Simulation summary

formula; symmetry; system; theory; remark; result; measured
Li5SbO5; C2/m; -; PBEsol; -; electron effective mass 0.54 m_0; -
SiSn; P63mc; -; GFN1-xTB (tight binding); -; relative energy vs. the P2/c polymorph 438.4 meV/atom; -
Co2InSb; P21; +1.5% uniaxial strain parallel to [001]; r2SCAN; -; "ΔE vs. the undeformed cell 1.166 meV/atom; applied uniaxial stress (σ > 0 for tension) 1.675 GPa"; -
one-dimensional long-period superstructure PdCu3; P4/mmm; -; MEAM (force field); -; cell volume per atom 12 Å³/atom; PdCu3 (P4mm): volume 12.61 Å³/atom (diffraction)
Cu2CdSnO4; C2/m; (001) plane strained biaxially by -1%; PBEsol+U; -; "ΔE vs. the undeformed cell 1.932 meV/atom; mean biaxial stress (tension positive) -2.110 GPa"; -
LiAlS2; P3m1; -; PBE; -; "Voigt–Reuss–Hill shear modulus 18.51 GPa; Young's modulus (Voigt–Reuss–Hill average) 47.95 GPa; C11 83.53 GPa; C12 36.68 GPa; C13 17.97 GPa"; -
Sr2PbSnO6; C2/m; -; CHGNet 0.3.0+D3(BJ) (machine-learned potential); -; cell volume per atom 14 Å³/atom; -
WPN3; Amm2; (010) plane strained biaxially by -1%; PBEsol; -; cell volume per atom 13 Å³/atom; -
MgCo3O4; Cm; -; SevenNet-0 (machine-learned potential); -; cell volume per atom 12 Å³/atom; -
Hf2TiCN2; Imm2; (001) plane strained biaxially by +2.25%; r2SCAN; doubtful; ΔE vs. the undeformed cell 19.73 meV/atom; -
Ge4S2SeTe; Pm; Pm-type order, 44% pairs of dissimilar atoms; PET-OMat-S (machine-learned potential); doubtful: it includes the strain energy of another functional's geometry; energy relative to the Pm ordering with 22% unlike pairs 0.841 meV/atom; -
TiNbN2; P4/mmm; -; PBE; -; cell volume per atom 10 Å³/atom; -
NaAs; P4/mmm; -; BLYP; -; cell volume per atom 22 Å³/atom; -
In3Ga2Al2P7; R3m; +2.4% (10-10) biaxial strain, out-of-plane dimension fixed; LDA; -; electron effective mass 0.09 m_0; -
BaSrTi2O6; Cm; (001) plane strained biaxially by +1%; MACE-MPA-0+D3(BJ) (machine-learned potential); -; "ΔE vs. the undeformed cell 1.187 meV/atom; mean biaxial stress (tension positive) 1.639 GPa"; -
Cd6As3P; R-3m; -; PET-MAD-S 1.6 (machine-learned potential); -; formation energy per atom 0.0 eV atom⁻¹; -
2H-SiC; -; -1.5% [0001] uniaxial strain, lateral dimensions fixed; LDA; -; electron effective mass 0.35 m_0; unstrained SiC (α, P63mc): electron mass 0.6 m_e (averaged effective mass)
Ag3PS4; Pmn21; (001) plane strained biaxially by +3.6%; PBEsol; -; "hole effective mass (harmonic mean over directions) 1.140 m_0; ΔE vs. the undeformed cell 12.59 meV/atom; mean biaxial stress (tension positive) 2.986 GPa"; -
Hf5NbCN5; P3m1; at 16 gigapascals; PET-OMat-S (machine-learned potential); -; cell volume per atom 11 Å³/atom; -
PbCdSeTe; R3m; -; rVV10; -; calculated band-gap energy 0.7 eV; -
PtMn2; Immm; -; PBE; "not the ground state; doubtful"; formation energy per atom 0.0 eV atom⁻¹; -
RbFeF3; Pm-3m; -; PBE; not the ground state; net magnetization 0.0 μ_B/atom; RbFeF3 (phase not stated): saturation moment per atom 0.103 μB (1.46 K, weak spontaneous moment)
WNbCSi; R3m; -; PW91; -; "average DOS within approximately ±0.2 eV of the Fermi level 0.789 states/eV per atom; mean Fermi velocity ⟨vF⟩ 3.844 10⁵ m/s"; -
rhombohedral KNbO3; R3m; +2% [0001] uniaxial strain, lateral dimensions fixed; PBE; -; static dielectric constant 22; unstrained KNbO3 (Amm2): static permittivity 1000 (component relevant to r42)
Hf2ZrTiN4; P2/m; -; PBEsol; -; average DOS within approximately ±0.2 eV of the Fermi level 0.374 states/eV per atom; -
HfWO5; I4mm; -; HSE06@PBE; -; calculated band-gap energy 3.3 eV; -
rutile-type CaBr2; P42/mnm; +1% uniaxial strain along [110]; rSCAN; -; calculated minimum vertical band gap 4.968 eV; -
ScAg4; I4/m; at 4 GPa; PET-OMat-S (machine-learned potential); -; cell volume per atom 18 Å³/atom; ScAg4 (I4/m) at ambient pressure: volume 17.58 Å³/atom (diffraction)
Li2In; Cmcm; -; LDA; -; average DOS within approximately ±0.2 eV of the Fermi level 0.261 states/eV per atom; -
Cu; -; at 9 gigapascals; rSCAN; -; "average DOS within approximately ±0.2 eV of the Fermi level 0.271 states/eV per atom; mean Fermi velocity ⟨vF⟩ 11.79 10⁵ m/s"; -
Li2OsFeN6; R-3; at 16 gigapascals; PBE; -; volume change -9.523 %; -
NaLiI6O16; P-4; at 5 GPa; PBE; -; cell volume per atom 14 Å³/atom; -